{"compound": "CaGa2O4", "space_group": "Pna21", "measured": "a = 10.189, b = 7.725, c = 9.032 Å (diffraction, on the paper's own axes)", "method": "PBE0", "lattice constant a [Å]": 10.332, "lattice constant b [Å]": 7.776, "lattice constant c [Å]": 9.169}
{"compound": "cubic strontium dichloride", "measured": "a = 7 Å (cubic)", "method": "BLYP", "lattice constant a [Å]": 7.148}
{"compound": "rutile-type nickelous fluoride", "measured": "a = 4.65, c = 3.083 Å (rutile)", "method": "AM05", "lattice constant a [Å]": 4.654, "lattice constant c [Å]": 3.045}
{"compound": "green phase CuTm2BaO5", "measured": "a = 12.095, b = 5.6, c = 7.06 Å (diffraction, on the paper's own axes)", "method": "r2SCAN+U", "lattice constant a [Å]": 12.016, "lattice constant b [Å]": 5.597, "lattice constant c [Å]": 7.042}
{"compound": "Ag8SiS6", "space_group": "Pna2_1", "measured": "a = 15.024, b = 7.428, c = 10.533 Å (diffraction, on the paper's own axes)", "method": "DFT-r2SCAN", "remark": "it relaxed far from the starting structure", "lattice constant a [Å]": 15.084, "lattice constant b [Å]": 7.463, "lattice constant c [Å]": 10.571}
{"compound": "cubic Laves phase Co2Nb", "measured": "a = 6.769 Å (C15, powder, XRD Rietveld)", "method": "revPBE+D3", "lattice constant a [Å]": 6.630}
{"compound": "Zn2MoO7Te", "space_group": "P2_1", "method": "B3LYP", "lattice constant a [Å]": 5.203, "lattice constant b [Å]": 8.809, "lattice constant c [Å]": 7.421, "cell angle β [degrees]": 100.59}
{"compound": "PbLi2GeS4", "space_group": "I-42m", "measured": "a = 6.522, c = 7.76 Å (tetragonal, 173 K)", "method": "rVV10", "lattice constant a [Å]": 6.546, "lattice constant c [Å]": 7.990}
{"compound": "B1 yttrium monoantimonide", "measured": "a = 6.165 Å (NaCl type)", "method": "DFT (LDA)", "lattice constant a [Å]": 6.060}
{"compound": "CuSr2O2Br2", "space_group": "I4/mmm", "measured": "a = 3.991, c = 17.136 Å (single crystal, single-crystal X-ray diffraction)", "method": "revPBE", "remark": "it relaxed far from the starting structure", "lattice constant a [Å]": 4.026, "lattice constant c [Å]": 23.610}
{"compound": "SnCs2P2Se6", "space_group": "P2_1/c", "method": "DFT-r2SCAN", "lattice constant a [Å]": 10.228, "lattice constant b [Å]": 13.045, "lattice constant c [Å]": 11.472, "cell angle β [degrees]": 94.43}
{"compound": "V5Ge3", "space_group": "I4/mcm", "measured": "a = 9.55, c = 4.83 Å (W5Si3 type)", "method": "AM05", "lattice constant a [Å]": 9.458, "lattice constant c [Å]": 4.772}
{"compound": "half-Heusler NiHoSb", "measured": "a = 6.262 Å (diffraction)", "method": "vdW-DF3-opt2", "lattice constant a [Å]": 6.279}
{"compound": "SrBi2Nb2O9", "space_group": "Cmc21", "measured": "a = 25, b = 5.506, c = 5.506 Å (diffraction, on the paper's own axes)", "method": "vdW-DF2", "lattice constant a [Å]": 25.710, "lattice constant b [Å]": 5.702, "lattice constant c [Å]": 5.747}
{"compound": "MoCeO4Cl", "space_group": "Pc", "method": "RPBE", "lattice constant a [Å]": 9.880, "lattice constant b [Å]": 6.036, "lattice constant c [Å]": 7.994, "cell angle β [degrees]": 90.15}
{"compound": "double perovskite strontium yttrium tantalate", "method": "r2SCAN+rVV10", "lattice constant a [Å]": 5.791, "lattice constant b [Å]": 5.866, "lattice constant c [Å]": 10.042, "cell angle β [degrees]": 125.03}
{"compound": "Cs2CdGe3Se8", "space_group": "P212121", "measured": "a = 7.705, b = 12.682, c = 17.821 Å (293 K, diffraction, on the paper's own axes)", "method": "revPBE+D3", "lattice constant a [Å]": 7.699, "lattice constant b [Å]": 12.380, "lattice constant c [Å]": 17.797}
{"compound": "Ba2SmInTe5", "space_group": "Cmc21", "measured": "a = 4.535, b = 20.151, c = 14.086 Å (153 K, diffraction, on the paper's own axes)", "method": "optB88-vdW", "lattice constant a [Å]": 4.591, "lattice constant b [Å]": 20.391, "lattice constant c [Å]": 14.220}
{"compound": "ZnErCsSe3", "space_group": "Cmcm", "measured": "a = 4.117, b = 15.816, c = 10.857 Å (153 K, diffraction, on the paper's own axes)", "method": "r2SCANh", "lattice constant a [Å]": 4.122, "lattice constant b [Å]": 16.063, "lattice constant c [Å]": 10.870}
{"compound": "rock-salt potassium iodide", "measured": "a = 7.07 Å (298 K)", "method": "vdW-DF2", "lattice constant a [Å]": 7.163}
{"compound": "orthorhombic barium dibromide", "measured": "a = 8.276, b = 4.956, c = 9.919 Å (quoted from Brackett et al., on the paper's own axes)", "method": "MS2", "lattice constant a [Å]": 8.293, "lattice constant b [Å]": 4.990, "lattice constant c [Å]": 9.956}
{"compound": "europium diselenide", "space_group": "I4/mcm", "measured": "a = 6.396, c = 7.859 Å (tetragonal, single crystal, 273 K, single-crystal X-ray diffraction)", "method": "HSE06+D3", "lattice constant a [Å]": 6.288, "lattice constant c [Å]": 7.663}
{"compound": "orthorhombic perovskite strontium metaplumbate", "measured": "a = 5.954 Å (powder, diffraction, on the paper's own axes)", "method": "DFT-PBEsol", "lattice constant a [Å]": 6.025, "lattice constant b [Å]": 8.341, "lattice constant c [Å]": 5.864}
{"compound": "cubic perovskite calcium titanium trioxide", "measured": "a = 3.81 Å (perovskite (E2_1), indexed as cubic perovskite type)", "method": "RPBE", "lattice constant a [Å]": 3.916}
{"compound": "monoclinic cerous phosphate", "measured": "b = 7.025 Å (powder X-ray diffraction, on the paper's own axes)", "method": "rVV10", "lattice constant a [Å]": 6.545, "lattice constant b [Å]": 7.087, "lattice constant c [Å]": 8.290, "cell angle β [degrees]": 126.47}
{"compound": "ZnCr2Se4", "space_group": "Fd-3m", "measured": "a = 10.44 Å (spinel)", "method": "DFT-PBE", "lattice constant a [Å]": 10.588}
{"compound": "zinc hexathiohypodiphosphate", "space_group": "C2/m", "measured": "a = 5.98, b = 10.347, c = 6.806 Å (295 K, powder XRD, on the paper's own axes)", "method": "rev-vdW-DF2", "lattice constant a [Å]": 5.969, "lattice constant b [Å]": 10.337, "lattice constant c [Å]": 6.741, "cell angle β [degrees]": 107.06}
{"compound": "C15 Co2Ta", "space_group": "Fd-3m", "measured": "a = 6.765 Å (MgCu2 type)", "method": "vdW-DF-cx", "lattice constant a [Å]": 6.652}
{"compound": "Bi3TeO9B", "space_group": "P6_3", "measured": "a = 8.751, c = 5.898 Å (293 K, diffraction)", "method": "r2SCAN+D4", "lattice constant a [Å]": 8.762, "lattice constant c [Å]": 5.837}
{"compound": "SnVFe2", "space_group": "Fm-3m", "measured": "a = 5.959 Å (diffraction)", "method": "DFT-r2SCAN", "lattice constant a [Å]": 6.041}
{"compound": "antifluorite dimagnesium silicide", "measured": "a = 6.351 Å", "method": "r2SCAN+rVV10", "lattice constant a [Å]": 6.327}
{"compound": "Heusler Rh2MnSn", "space_group": "Fm-3m", "measured": "a = 6.252 Å (diffraction)", "method": "r2SCANh", "lattice constant a [Å]": 6.247}